HSE06 predicts that Cu2Au7 in P-31m has an average DOS within approximately ±0.4 eV of the Fermi level of 0.219 states/eV per atom, a G_H of 18.99 GPa, a modulus of elasticity (Hill average) of 54.54 GPa, a C11 of 170.1 GPa, a C12 of 136.1 GPa and a C13 of 115.4 GPa.

HSE06 gives rhombohedral Pd3CuAu2In6 in #148 an average DOS within approximately ±0.4 eV of the Fermi level of 0.355 states/eV per atom, a highest Γ-point phonon frequency of the simulation cell of 196.5 cm⁻¹ and an alloy formation enthalpy from the P-3m1 parent compounds PdAuIn2 and PdCuIn2 of 6.081 meV atom⁻¹.

SCAN predicts that cubic MgAuAl in #216 has an average DOS within approximately ±0.4 eV of the Fermi level of 0.378 states/eV per atom.

PBEsol predicts that HfFePt2 in P4/mmm (remark: doubtful: it relaxed to a cell whose proportions differ from the given one's by over 8%) has an average DOS within approximately ±0.4 eV of the Fermi level of 0.588 states/eV per atom, a spin polarization near the Fermi level of -82.48 %, a highest Γ-point phonon frequency of the simulation cell of 210.1 cm⁻¹ and a maximum site-projected spin moment of 2.100 μB.

r²SCAN+rVV10 gives monoclinic AgAlTeSe in #6 an average DOS within approximately ±0.4 eV of the Fermi level of 0.061 states/eV per atom.

HSE06 gives LaMn2Ge2 in Fmmm an average DOS within approximately ±0.4 eV of the Fermi level of 0.272 states/eV per atom, a spin polarization near the Fermi level of -28.69 % and a maximum site-projected spin moment of 4.285 μB. Measurements on LaMn2Ge2 (ThCr2Si2-type tetragonal, I4/mmm) find an ordered moment of 3.13 μB (for Mn, 28 K, powder neutron diffraction).

LDA gives tetragonal Ti3ZnAlIn in #139 an average DOS within approximately ±0.4 eV of the Fermi level of 0.897 states/eV per atom.

SOGGA gives tetragonal Zr4Ta4CuAu3 in #107 an average DOS within approximately ±0.4 eV of the Fermi level of 0.809 states/eV per atom.

HSEsol predicts that tetragonal ordered WTiGe0.5Si3.5 in #99 has an average DOS within approximately ±0.4 eV of the Fermi level of 0.254 states/eV per atom.

PBEsol predicts that ZnSi in Pnma has an average DOS within approximately ±0.4 eV of the Fermi level of 0.281 states/eV per atom.

optB88-vdW gives Hf4SnPbAs6 in I-42m an average DOS within approximately ±0.4 eV of the Fermi level of 0.397 states/eV per atom.

PBEsol predicts that rhombohedral CaNi4O8 in #166 (+1.5% biaxial strain in (0001), no Poisson relaxation) has an average DOS within approximately ±0.4 eV of the Fermi level of 0.577 states/eV per atom, a spin polarization near the Fermi level of 28.00 %, a maximum site-projected spin moment of 1.329 μB, an E(ε) − E(0) of 4.968 meV atom⁻¹ and an average of the two in-plane principal stresses (tension taken as positive) of 4.649 GPa.

PBEsol gives monoclinic Nb6C2ON3 in #8 (ε_biax = +1.2% in the (001) plane) an average DOS within approximately ±0.4 eV of the Fermi level of 0.159 states/eV per atom, an E(ε) − E(0) of 5.655 meV atom⁻¹ and an average of the two in-plane principal stresses (tension taken as positive) of 6.444 GPa.

r²SCAN+D3(BJ) predicts that A15 V3Au in Pm-3n has an average DOS within approximately ±0.4 eV of the Fermi level of 1.338 states/eV per atom.

PBEsol gives monoclinic Lu6N3S2O in #12 an average DOS within approximately ±0.4 eV of the Fermi level of 0.246 states/eV per atom, a G_H of 101.0 GPa, a modulus of elasticity (Hill average) of 247.2 GPa, a VRH Poisson's ratio of 0.223, an isotropic aggregate V_P of 5.084 km/s and a transverse acoustic velocity v_T in polycrystalline form of 3.034 km/s.

PBEsol predicts that Ti5MoAl2C4 in P3m1 has an average DOS within approximately ±0.4 eV of the Fermi level of 0.329 states/eV per atom, a G_H of 140.3 GPa, a modulus of elasticity (Hill average) of 334.0 GPa, a C11 of 379.6 GPa, a C12 of 81.57 GPa and a C13 of 93.01 GPa.

HSE06 gives B2 ScRu in #221 an average DOS within approximately ±0.4 eV of the Fermi level of 0.505 states/eV per atom.

HSE06 gives orthorhombic LaMn2Ge2N in #65 (ε_biax = -1% in the (001) plane) an average DOS within approximately ±0.4 eV of the Fermi level of 0.389 states/eV per atom, a maximum site-projected spin moment of 3.736 μB, an E(ε) − E(0) of 1.817 meV atom⁻¹ and an average of the two in-plane principal stresses (tension taken as positive) of -1.708 GPa.

r²SCAN+rVV10 gives BaIr2Cu in Cm an average DOS within approximately ±0.4 eV of the Fermi level of 0.814 states/eV per atom.

r2SCAN predicts that monoclinic MnPtNi4 in #10 has an average DOS within approximately ±0.4 eV of the Fermi level of 0.784 states/eV per atom, a spin polarization near the Fermi level of -52.14 % and a maximum site-projected spin moment of 3.813 μB.

PBEsol+SOC gives orthorhombic TaPt3 in #69 an average DOS within approximately ±0.4 eV of the Fermi level of 0.462 states/eV per atom.

SCAN gives monoclinic Ru2CuAl3 in #10 an average DOS within approximately ±0.4 eV of the Fermi level of 0.284 states/eV per atom.

PBEsol+SOC gives AlB2-type MnB2 in P6/mmm (+3.38% shear strain between [0001] and [11-20]) an average DOS within approximately ±0.4 eV of the Fermi level of 0.270 states/eV per atom, a maximum site-projected spin moment of 2.375 μB and a maximum absolute local orbital moment of 0.003 μB. In the lab, unstrained MnB2 (P6/mmm) shows an ordered moment of 2.6 μB (for Mn, 77 K).

HSE06 predicts that rhombohedral Bi (remark: doubtful) has an average DOS within approximately ±0.4 eV of the Fermi level of 0.131 states/eV per atom.